DFT results

At the DFT (PBEsol) level, In2GaP2As (space group I-4m2) shows a lattice constant a of 4.090 Å, a lattice constant c of 17.50 Å, a density of 4.948 g/cm³ and a mean distance to the nearest neighbour of 2.483 Å.

At the DFT (PBEsol) level, PtAg3 (space group Pmmm) shows a volume of 16.1 Å³ per atom.

According to SCAN, rock-salt BaTe (space group Fm-3m) (at 1 GPa) has a volume of 42.6 Å³ per atom. In experiments on BaTe (Fm-3m) at ambient pressure, the volume is 42.62 Å³/atom (diffraction).

According to DFT (PBEsol), rock-salt zinc(II) oxide (space group Fm$\bar{3}$m) has a volume of 9.7 Å³ per atom. When ZnO (P63mc) is measured, the volume is 11.90 Å³/atom (293 K, diffraction).

At the PET-OMAD-S (machine-learned potential) level, Fe1 Ti2 (space group I4/mcm) shows an elastic constant C44 of 19.02 GPa and a Poisson's ratio (Hill average) of 0.414.

According to DFT (PBEsol), BN (space group F-43m) (+3% biaxial strain in the (110) plane, other dimensions held) has a mean distance to the nearest neighbour of 1.578 Å, a shortest distance from B to its first shell of neighbours of 1.578 Å and a longest distance from B to its first shell of neighbours of 1.609 Å.

At the rVV10 level, fcc rhenium shows a Drude plasma energy (mean over directions) of 9.088 eV, a resistivity times mean free path, ρλ (mean over directions) of 4.760 10⁻¹⁶ Ω m², a Poisson's ratio (Hill average) of 0.283, a longitudinal speed of sound in a polycrystal of 5.414 km/s, a transverse speed of sound in a polycrystal of 2.980 km/s and an elastic Debye temperature of 397.3 K. Experiment gives Re (P63/mmc) a Poisson's ratio of 0.293, a longitudinal speed of sound of 5.36 km/s (298 K), a transverse speed of sound of 2.89 km/s (polycrystal) and a Debye temperature of 429 K (0 K).

At the DFT (PBEsol) level, Mg1 O2 Zn1 (space group P$\bar{6}$m2) (+2% biaxial strain in the (0001) plane, other dimensions held) shows an energy relative to the unstrained cell of 8.188 meV/atom and a mean in-plane stress, positive in tension of 5.853 GPa.

According to GW (G0W0@LDA), cubic dirubidium selenide (+1.5% biaxial strain in the (001) plane) has a calculated smallest direct gap of 3.353 eV.

At the DFT (PBE) level, B2 TiRu shows a density of states within about 0.4 eV of the Fermi level of 0.301 states/eV per atom.

At the vdW-DF level, antifluorite dilithium telluride (space group Fm$\bar{3}$m) (+2.4% uniaxial strain along [111], other dimensions held) shows an electron effective mass of 0.27 electron masses.

At the PBE+D3(BJ) level, wurtzite cadmium(II) selenide (space group P6$_{3}$mc) (-1% biaxial strain in the (0001) plane) shows a hole mass (harmonic mean over directions) of 0.178 m_e, an energy relative to the unstrained cell of 1.404 meV/atom and a mean in-plane stress, positive in tension of -0.801 GPa. When unstrained CdSe (P63mc) is measured, the hole mass is 0.6 m_e.